Simulation summary

formula, symmetry, expt., functional, remark, result
FeBaF4, Cmc21, a = 4.24 Å (on the paper's own axes), revPBE+D3, -, lattice constant a 4.341 Å; lattice constant b 15.138 Å; lattice constant c 5.794 Å
manganese germanium diphosphide chalcopyrite, -, -, BLYP, -, lattice constant a 5.635 Å; lattice constant c 10.869 Å
demicheleite-(Br) (bismuth sulfobromide), Pnma, "a = 8.02, b = 4.01, c = 9.7 Å (diffraction, on the paper's own axes)", DFT-HSE06, -, lattice constant a 8.371 Å; lattice constant b 4.070 Å; lattice constant c 10.380 Å
rhombohedral bismuth ferrite, R3c, "a = 5.571, c = 13.868 Å (rhombohedrally distorted perovskite, single crystal, 300 K, hexagonal setting, single-crystal X-ray diffraction)", AM05, -, lattice constant a 5.551 Å; lattice constant c 13.731 Å
Ti2Na2Sb2O, I4/mmm, "a = 4.16, c = 16.558 Å (anti-K2NiF4 type, 150 K, powder neutron diffraction)", optB86b-vdW, -, lattice constant a 4.117 Å; lattice constant c 16.633 Å
Eu2W3O12 (europium(III) tungstate), C2/c, -, HSE06+D3, D3 may have made this false, lattice constant a 7.630 Å; lattice constant b 11.338 Å; lattice constant c 11.352 Å; cell angle β 109.48 degrees
OsO4 (osmium tetroxide), C2/c, -, DFT (LDA), -, lattice constant a 8.983 Å; lattice constant b 4.267 Å; lattice constant c 8.145 Å; cell angle β 116.47 degrees
chalcopyrite silver indium selenide, I-42d, "a = 6.1, c = 11.645 Å (chalcopyrite, X-ray diffraction)", vdW-DF-cx, -, lattice constant a 6.113 Å; lattice constant c 11.844 Å
ferroelectric sodium nitrite, -, "a = 3.642, b = 5.375, c = 5.653 Å (diffraction, on the paper's own axes)", r²SCANh, -, lattice constant a 3.484 Å; lattice constant b 5.372 Å; lattice constant c 5.506 Å
rock salt gadolinium arsenide, -, a = 5.862 Å (298 K), BEEF-vdW, -, lattice constant a 5.938 Å
Al2Fe3Si4, Cmcm, "a = 3.669, b = 12.385, c = 10.147 Å (293 K, diffraction, on the paper's own axes)", DFT-PBEsol, -, lattice constant a 3.628 Å; lattice constant b 12.112 Å; lattice constant c 9.980 Å
Sn2BaS5, Pccn, "a = 6.674, b = 10.607, c = 11.394 Å (293 K, diffraction, on the paper's own axes)", BEEF-vdW, -, lattice constant a 6.779 Å; lattice constant b 10.881 Å; lattice constant c 11.717 Å